Simulation summary

TiTaCN [R3m], Nb incorporated on the Ta sublattice (NbTa), 1 in 7 by PBEsol -> density of states within about 0.4 eV of the Fermi level 0.325 states/eV per atom
Ni2SbTe2 [P63/mmc] by MS2 -> density of states within about 0.4 eV of the Fermi level 0.471 states/eV per atom
ordered SnS1.25Te0.75 [Cm] by PBEsol -> density of states within about 0.4 eV of the Fermi level 0.195 states/eV per atom
Hf4TaC5 [I4/m], neutral C vacancy (VC) (next to 4 Hf and 2 Ta), 30-atom cell by r²SCAN -> density of states within about 0.4 eV of the Fermi level 0.172 states/eV per atom
CsMn2P2 [I4/mmm] by r²SCAN -> density of states within about 0.4 eV of the Fermi level 0.513 states/eV per atom, spin polarisation near the Fermi level -41.52 %, largest spin moment on one atom 2.025 μB [observed: ordered moment 2.94 μB (for Mn, 3.5 K, neutron powder diffraction)]
Au3Li [Pm-3m] by PBEsol (remark: doubtful) -> density of states within about 0.4 eV of the Fermi level 0.235 states/eV per atom
CSi7 [P-4m2], neutral Si vacancy (VSi) (site 2 of 4), 32-atom cell by GFN1-xTB (tight binding) -> density of states within about 0.4 eV of the Fermi level 0.276 states/eV per atom
SiC [Pm], O incorporated on the C sublattice (OC) (site 2 of 6), 1 in 12 by PBE -> density of states within about 0.4 eV of the Fermi level 0.096 states/eV per atom
Ti4Cu2O [F-43m], Zn incorporated on the Cu sublattice (ZnCu) (6-fold site), 1 in 8 by PW91 -> density of states within about 0.4 eV of the Fermi level 1.010 states/eV per atom
hcp Li by PBEsol -> density of states within about 0.4 eV of the Fermi level 0.460 states/eV per atom, Drude plasma energy (mean over directions) 6.541 eV, Drude plasma energy (in the basal plane) 6.482 eV, Drude plasma energy (along c) 6.659 eV, resistivity times mean free path, ρλ (mean over directions) 9.649 10⁻¹⁶ Ω m², resistivity times mean free path, ρλ (in the basal plane) 9.710 10⁻¹⁶ Ω m² [observed: Li (Im-3m): plasma energy 6.4 eV (by fitting optical data), plasma energy 6.4 eV (Drude fit to optical data)]
NbWAl10 [P312] by PBE (remark: doubtful) -> density of states within about 0.4 eV of the Fermi level 0.292 states/eV per atom
BaSrNiAsO6 [F-43m] by LDA (remark: doubtful) -> density of states within about 0.4 eV of the Fermi level 0.489 states/eV per atom